Task: estimate the DFT (PBEsol) result for Mo2O3 (R-3c) (+0.5% [11-20] uniaxial strain).
Answer: volume 10.3 Å³/atom

Task: estimate the HSE06 hybrid DFT result for Al7P2As3Sb2 (R3m) (+3% equibiaxial strain in (10-10)).
Answer: volume 24.9 Å³/atom

Q: What does optPBE-vdW give for GeSe2O6 (P21/c)?
A: The volume is 14.4 Å³/atom.

Q: What does SevenNet-0 (machine-learned potential) give for W5Cr4V3 (Imm2)?
A: The volume is 14.0 Å³/atom.

Q: What does mBEEF give for AgCsBr2 (P4/nmm)?
A: The volume is 38.0 Å³/atom.
Experimentally, AgCsBr2 (Cmcm) has a volume of 33.86 Å³/atom (diffraction).

Task: estimate the r2SCAN meta-GGA result for SnMgN2 (I-42d) (+1% [100] uniaxial strain).
Answer: volume 14.0 Å³/atom

Task: estimate the HSE06 hybrid DFT result for K2TlPO4 (I-42m).
Answer: volume 18.2 Å³/atom

Task: estimate the MACE-MPA-0 (machine-learned potential) result for AlNaPH (P63mc) (at p = 10 GPa).
Answer: volume 14.5 Å³/atom